Calculated properties

formula	symmetry	system	method	remark	result	measured
In2SbAlN4	I-4	on the lattice of In2GaAlN4	DFT (PBEsol)	-	mean distance to the nearest neighbour 1.940 Å; mean distance from the Sb site to its 4 nearest neighbours 2.146 Å	-
TiVO4	Cm	uniaxial [010] strain of +1%	MACE-MPA-0 (machine-learned potential)	-	volume 12.2 Å³/atom	-
Zn2GeS3	P3m1	-	rev-vdW-DF2	-	formation energy -0.60 eV/atom	-
Fe2Co3Ag3	P4mm	-	DFT (PBE)	doubtful	spin polarisation near the Fermi level -50.84 %	-
InGaTe2	-	free-standing 2D crystal	DFT (PBE)	doubtful	ionization energy 5.33 eV	-
Pb2TiSnO6	Pmm2	-1% biaxial strain in the (001) plane	DFT (PBE)	-	lattice constant a 3.994 Å; lattice constant b 7.923 Å; lattice constant c 4.423 Å; density 8.033 g/cm³; mean distance to the nearest neighbour 2.058 Å; shortest distance from Sn to its first shell of neighbours 2.014 Å	-
PtHg	P4/mmm	-	DFT (PBEsol)	-	density 19.03 g/cm³; mean distance to the nearest neighbour 2.869 Å; lattice constant a 2.975 Å; lattice constant c 3.901 Å; mean distance from the Pt site to its 12 nearest neighbours 2.904 Å	a = 2.971, c = 3.825 Å (diffraction)
cubic diamond (C)	-	-	DFT (r2SCAN)	-	Poisson's ratio (Hill average) 0.068; Vickers hardness (empirical estimate) 83.30 GPa; longitudinal speed of sound in a polycrystal 18.32 km/s; transverse speed of sound in a polycrystal 12.47 km/s; elastic Debye temperature 2276 K	Poisson's ratio = 0.07 (diamond, indenter), Vickers hardness = 10000 kgf/mm², or 98.067 GPa (diamond, natural), longitudinal speed of sound = 18 km/s (diamond, 293 K), transverse speed of sound = 12300 m/s, or 12.3 km/s (diamond), Debye temperature = 1840 K (diamond, calorimetric, specific heat)
SbVS4	P-6m2	ferromagnetic (10-10) planes stacked antiferromagnetically	DFT (LDA)	-	net magnetic moment 0.00 μB/atom	-
La2CoNiSe6	R-3	-	DFT (PBE)	-	volume 21.6 Å³/atom	-
Pt4GeSi3	Pm	+1% (001) biaxial strain	AM05	-	density of states within about 0.2 eV of the Fermi level 0.250 states/eV per atom	-
delafossite CuAlO2	R-3m	-0.8% (0001) biaxial strain	rigid-ion Morse (force field)	-	energy relative to the unstrained cell 1.560 meV/atom; mean in-plane stress, positive in tension -3.230 GPa	-
Cd4SSe3	Pmmm	-	DFT (PBEsol)	-	formation energy -0.49 eV/atom	-
Sn2GePb2	R3m	-	MACE-MPA-0 (machine-learned potential)	without LO-TO splitting	highest zone-center phonon frequency 167 cm-1	-
ZnAl2O4 spinel	Fd-3m	-	hybrid DFT (HSE06)	-	computed smallest direct gap 5.937 eV	-
RbNaLi2Cl6	P4/mmm	4.5 GPa	vdW-DF2	-	volume 21.7 Å³/atom	-
Cs2CdSnBr5Cl	Amm2	-	SevenNet-0 (machine-learned potential)	-	volume 37.4 Å³/atom	-
In2AsP	P-4m2	-	GFN1-xTB (tight binding)	-	lowest optical phonon at the zone centre (negative if imaginary) 33.30 cm⁻¹	-
In3PAs2	P3m1	-	GFN1-xTB (tight binding)	-	volume 27.5 Å³/atom	-
CuScSn2O6	Pmm2	-	DFT (PBEsol)	-	density 6.018 g/cm³; mean distance to the nearest neighbour 2.038 Å; lattice constant a 3.216 Å; lattice constant b 7.632 Å; lattice constant c 4.969 Å; mean distance from the Sc site to its 8 nearest neighbours 2.286 Å	-
TaAl2	Fm-3m	-	DFT (r2SCAN)	-	formation energy 0.58 eV/atom	-
cotunnite-type CaH2	Pnma	-	DFT (PBEsol)	-	volume 11.4 Å³/atom	volume = 11.98 Å³/atom (diffraction)
Ge3Si3N8	Imm2	+2.25% biaxial strain in the (100) plane	DFT (LDA)	-	computed smallest direct gap 1.929 eV	-
Li2InSb	P4/mmm	+0.8% (001) biaxial strain	DFT (PBEsol)	-	density of states within about 0.2 eV of the Fermi level 0.291 states/eV per atom; mean Fermi velocity 9.958 10⁵ m/s	-
Sr2HfNbO6	P4/mmm	uniaxial [110] strain of +2.25%	DFT (LDA)	-	lattice constant a 5.747 Å; lattice constant c 4.010 Å; density 6.806 g/cm³; mean distance to the nearest neighbour 2.170 Å; shortest distance from Sr to its first shell of neighbours 2.835 Å; longest distance from Sr to its first shell of neighbours 2.874 Å	-
KBiHf2S6	P4/mmm	-	DFT (r2SCAN)	-	mean electron effective mass 0.33 m_e	-
LiNbO3	Cmcm	-	DFT (PBEsol)	doubtful: it includes the strain energy of another functional's geometry	formation energy -2.50 eV/atom	LiNbO3 (rhombohedral, R3c): formation enthalpy = -1342 kJ/mol, or -2.782 eV/atom (powder, 298 K, oxide melt solution calorimetry with thermochemical cycle)
Pb3Ge3WO12	R3	-	DFT (PBE)	-	computed band gap 3.64 eV	-
GdRu2	Fd-3m	-	PET-OMat-S (machine-learned potential)	-	volume 18.1 Å³/atom	-
HfZrTi2Se8	Pmm2	-	LDA+U	-	computed smallest direct gap 0.258 eV	-
AgCu2In	Pm	-	PBE+D3(BJ)	-	formation energy 0.05 eV/atom	-
Ir2PtCuAl8	C222	uniaxial strain ∥ [001]: +2.4%, transverse dimensions constant	DFT (PBEsol)	doubtful: the average over energy may be far from the value at the Fermi level itself, and can even change the other way	density of states within about 0.4 eV of the Fermi level 0.434 states/eV per atom	-